Crystal; Symmetry; Case; Method; Remark; Result; expt.
CsRbSbF5; Amm2; ε_biax = +1.6% in the (100) plane, all other strains zero; GGA-PBEsol; -; "lowest optical phonon at the zone centre (negative if imaginary) 15.49 cm⁻¹; mean electronic relative permittivity 2.418; long-wavelength refractive index (mean over directions) 1.555"; -
cesium sodium iron chloride double perovskite; -; strained +0.75% in shear between [001] and [110]; B1WC; -; "largest spin moment on one atom 4.025 μB; energy relative to the unstrained cell 0.096 meV/atom; shear stress 0.088 GPa"; unstrained Cs2NaFeCl6 (Fm-3m): ordered moment = 3.4 μB (for Fe, 1.5 K, neutron powder diffraction)
CaCr2As2; P-3m1; -; MS-B86bl; not the ground state; "density of states within about 0.2 eV of the Fermi level 0.277 states/eV per atom; spin polarisation near the Fermi level 99.49 %; largest spin moment on one atom 3.792 μB"; -
VWTiRu; F-43m; -; r²SCAN; -; "density 10.97 g/cm³; mean distance to the nearest neighbour 2.662 Å; lattice constant a 6.148 Å; mean distance from the Ti site to its 8 nearest neighbours 2.662 Å"; -